DFT results

* cubic lithium iodide: SevenNet-l3i5 (machine-learned potential) mean atomic volume 27.3 A^3/atom [observed: volume 27.00 Å³/atom (diffraction)]
* ordered Mg0.25Zn0.75O [Cc]: rigid-ion Morse (force field) relative energy E_rel (reference: Pc ordering) 0.277 meV per atom
* AlAs2Tl [P4/mmm], 1.5 GPa: DFT-r2SCAN mean atomic volume 21.7 A^3/atom
* ordered Cd0.75Zn0.25S0.5Se0.5 [Cmm2]: DFT-PBEsol frequency of the lowest Γ-point optical mode (negative values denote imaginary frequencies) 45.53 cm^-1
* MoN2V [P4/mmm]: PW91 average vF 4.272 10⁵ m/s
* S2Se2VW, isolated sheet: DFT-PBE (remark: doubtful: the average over energy may be far from the value at the Fermi level itself, and can even change the other way) average DOS within approximately ±0.2 eV of the Fermi level 0.467 states/eV per atom
* O6Pb2TaY [Pmm2]: MACE-MPA-0 (machine-learned potential) frequency of the lowest Γ-point optical mode (negative values denote imaginary frequencies) -76.96 cm^-1
* CuPt-ordered AlGaAs2 [R3m]: DFT-PBEsol mean atomic volume 22.8 A^3/atom